{"compound": "antiperovskite Mn3GaC", "space_group": "Pm-3m", "system": "spins alternating (111) planes", "method": "DFT-PBEsol", "density of states within about 0.4 eV of the Fermi level [states/eV per atom]": 0.859, "largest spin moment on one atom [μB]": 1.316, "energy relative to the ferromagnetic start [meV per Mn atom]": 12.95, "measured": "Mn3GaC (Pm-3m): ordered moment 1.54 μB (powder, for Mn, 150 K, neutron diffraction)"}
{"compound": "NiFe3B4", "space_group": "Pmn21", "method": "SCAN", "density of states within about 0.4 eV of the Fermi level [states/eV per atom]": 0.581, "spin polarisation near the Fermi level [%]": -28.73, "largest spin moment on one atom [μB]": 1.692}
{"compound": "Sn2CdPb3Te6", "space_group": "Amm2", "method": "revTPSS", "remark": "doubtful", "density of states within about 0.4 eV of the Fermi level [states/eV per atom]": 0.085}
{"compound": "NiCuIn2", "space_group": "P2/m", "method": "DFT-PBEsol", "density of states within about 0.4 eV of the Fermi level [states/eV per atom]": 0.360}
{"compound": "CCTO (calcium copper titanate)", "system": "+1.5% biaxial strain in the (111) plane, other dimensions held", "method": "DFT-PBEsol", "density of states within about 0.4 eV of the Fermi level [states/eV per atom]": 0.168, "spin polarisation near the Fermi level [%]": 1.20, "largest spin moment on one atom [μB]": 0.538, "energy relative to the unstrained cell [meV/atom]": 6.405, "mean in-plane stress, positive in tension [GPa]": 7.150, "measured": "CaCu3Ti4O12 (Im-3): ordered moment 0.796 μB (for Cu, at 2 K, by neutron diffraction, on a single crystal)"}
{"compound": "LaBi2", "space_group": "Cmce", "method": "PW91", "remark": "doubtful", "density of states within about 0.4 eV of the Fermi level [states/eV per atom]": 0.471}
{"compound": "Hg4Te3S", "space_group": "Cmmm", "method": "DFT-PBE", "density of states within about 0.4 eV of the Fermi level [states/eV per atom]": 0.514}
{"compound": "Hg2Ir2O7", "space_group": "Fd-3m", "method": "PW91", "remark": "doubtful: the average over energy may be far from the value at the Fermi level itself, and can even change the other way", "density of states within about 0.4 eV of the Fermi level [states/eV per atom]": 0.581}
{"compound": "GaCuSTe", "space_group": "Aem2", "method": "DFT-PBEsol", "density of states within about 0.4 eV of the Fermi level [states/eV per atom]": 0.109, "energy relative to the I212121 order [meV/atom]": 32.58}
{"compound": "Cs6Cr2O5", "space_group": "Cm", "method": "WC", "density of states within about 0.4 eV of the Fermi level [states/eV per atom]": 0.353, "spin polarisation near the Fermi level [%]": 27.23, "largest spin moment on one atom [μB]": 2.088}
{"compound": "Ti2WHfO8", "space_group": "Imm2", "method": "DFT-PBEsol", "remark": "doubtful: the average over energy may be far from the value at the Fermi level itself, and can even change the other way", "density of states within about 0.4 eV of the Fermi level [states/eV per atom]": 0.479, "spin polarisation near the Fermi level [%]": 26.83}
{"compound": "WTaSe4", "space_group": "C2/m", "system": "+1% uniaxial strain along [001]", "method": "optB88-vdW", "remark": "doubtful", "density of states within about 0.4 eV of the Fermi level [states/eV per atom]": 0.461}
{"compound": "ReMo2SnS8", "space_group": "P3m1", "method": "DFT (LDA)", "density of states within about 0.4 eV of the Fermi level [states/eV per atom]": 0.285}
{"compound": "ReTaB4", "space_group": "P-6m2", "method": "r2SCAN+rVV10", "density of states within about 0.4 eV of the Fermi level [states/eV per atom]": 0.262}
{"compound": "ZrTi3Se8", "space_group": "P-4m2", "system": "+1% biaxial strain in the (100) plane", "method": "DFT-PBEsol", "density of states within about 0.4 eV of the Fermi level [states/eV per atom]": 0.420, "energy relative to the unstrained cell [meV/atom]": 1.513, "mean in-plane stress, positive in tension [GPa]": 1.186}
{"compound": "HfWCr2N4", "space_group": "P3m1", "system": "-3% biaxial strain in the (0001) plane", "method": "DFT-PBEsol", "remark": "doubtful", "density of states within about 0.4 eV of the Fermi level [states/eV per atom]": 0.458, "energy relative to the unstrained cell [meV/atom]": 38.44, "mean in-plane stress, positive in tension [GPa]": -22.75}
{"compound": "Y2C3", "space_group": "I-43d", "system": "-1% uniaxial strain along [111]", "method": "DFT-PBEsol", "density of states within about 0.4 eV of the Fermi level [states/eV per atom]": 0.350, "energy relative to the unstrained cell [meV/atom]": 0.245, "uniaxial stress, positive in tension [GPa]": -1.099}
{"compound": "Chevrel-phase InMo6Se8", "method": "DFT-PBEsol", "density of states within about 0.4 eV of the Fermi level [states/eV per atom]": 0.544}
{"compound": "MoW6N7", "space_group": "P-6m2", "system": "+3% biaxial strain in the (11-20) plane", "method": "DFT-PBEsol", "density of states within about 0.4 eV of the Fermi level [states/eV per atom]": 0.546, "energy relative to the unstrained cell [meV/atom]": 38.20, "mean in-plane stress, positive in tension [GPa]": 16.95}
{"compound": "ordered Si1.5Ge0.5C", "space_group": "P3m1", "method": "GFN1-xTB (tight binding)", "remark": "doubtful: the average over energy may be far from the value at the Fermi level itself, and can even change the other way", "density of states within about 0.4 eV of the Fermi level [states/eV per atom]": 0.289}
{"compound": "NiPd2AuSi4", "space_group": "Pm", "method": "DFT-PBEsol", "density of states within about 0.4 eV of the Fermi level [states/eV per atom]": 0.346}
{"compound": "Pd3Co11", "space_group": "P3m1", "system": "+2.4% biaxial strain in the (0001) plane", "method": "DFT-PBEsol", "density of states within about 0.4 eV of the Fermi level [states/eV per atom]": 0.959, "spin polarisation near the Fermi level [%]": -64.61, "largest spin moment on one atom [μB]": 1.885, "mean in-plane stress, positive in tension [GPa]": 9.538}
{"compound": "Ni5Co3Si3Ge", "space_group": "Pm", "system": "+1.12% shear strain between [001] and [100]", "method": "DFT (LDA)", "density of states within about 0.4 eV of the Fermi level [states/eV per atom]": 0.601, "energy relative to the unstrained cell [meV/atom]": 0.288, "shear stress [GPa]": 0.805}
{"compound": "hexagonal Mg2Ni", "space_group": "P6222", "system": "-2.4% biaxial strain in the (10-10) plane", "method": "revPBE", "density of states within about 0.4 eV of the Fermi level [states/eV per atom]": 0.475}